DFT results

formula & space group & case & theory & remark & result & experimental value \\
\hline
ZrAg₂BaTe₄ & Cmm2, #35 & - & PBE & - & reciprocal of the direction-averaged inverse hole effective mass 0.573 m₀ & - \\
InKClBr & P4mm, #99 & (100) in-plane biaxial strain of +2% & HSE06 & - & calculated electronic band gap 3.36 eV & - \\
BiCd₃NAs₂ & P6̄m2, #187 & 6 GPa & rSCAN & - & density of states within about 0.2 eV of the Fermi energy 0.158 states/eV per atom & - \\
hexagonal GaS & - & - & PBE+D3(BJ) & - & ρ_calc 3.920 g/cm³; average nearest-neighbor distance 2.341 Å; cell parameter a 3.591 Å; unit cell dimension c 15.45 Å; mean distance between the sulfur site and the 3 closest atoms 2.341 Å & density 3.86 g/cm³ (298 K), a = 3.587, c = 15.492 Å (quoted experimental value) \\
TaWSe2Te2 & P-6m2 & -2% uniaxial strain along [1-100] & optB88-vdW & - & calculated electronic band gap 0.00 eV & - \\
NiZnLiF₆ & P3̄1c, #163 & - & r2SCAN & - & maximum atom-resolved spin moment 1.040 μB & - \\
Ti₂AlAuO₆ & Pmm2, #25 & - & PBE & doubtful & reciprocal of the direction-averaged inverse hole effective mass 6.776 m₀ & - \\
ordered Ga₀.₅Al₀.₅P₀.₅Sb₀.₅ & Pmm2, #25 & shear strain of +4.5% between the [010] and [001] directions & PBEsol & - & average nearest-neighbor distance 2.448 Å; shortest Sb–neighbor distance in the first coordination shell 2.575 Å; d_max from Sb to its first coordination shell 2.620 Å & - \\
CuKH₃ & Pm3̄m, #221 & - & LDA & - & atomic volume 9.4 Å³/atom & - \\
AlGa₅P₆ & Cm, #8 & - & PBE & doubtful & conduction-band effective mass 0.15 m₀ & - \\
Na2V3S6Te & P-62m & - & LDA & - & ΔEf -1.13 eV/atom & - \\
γ-CuTi-type AgZr & - & - & EAM (force field) & doubtful: it relaxed to a cell whose proportions differ from the given one's by over 8%; without LO-TO splitting & ω_max(Γ) 193 1/cm & - \\
ordered Sn₀.₅Ge₁.₅SiN₄ & Pm, #6 & - & PET-MAD-S 1.6 (machine-learned potential) & - & ΔEf -0.44 eV/atom & - \\
Hf₂TaC₂Si & P3m1, #156 & - & PBEsol & - & ρ_calc 11.99 g/cm³; average nearest-neighbor distance 2.311 Å; cell parameter a 3.218 Å; unit cell dimension c 18.23 Å; Hf-site bond distance averaged over the first neighbor shell 2.257 Å & - \\
Fe₂Si₅ & P4/mmm, #123 & (001) in-plane biaxial strain of -3% & PBE & - & atomic volume 12.6 Å³/atom & - \\
WNbAsP₃ & Cm, #8 & 8 GPa & r2SCAN+rVV10 & - & density of states within about 0.2 eV of the Fermi energy 0.359 states/eV per atom & - \\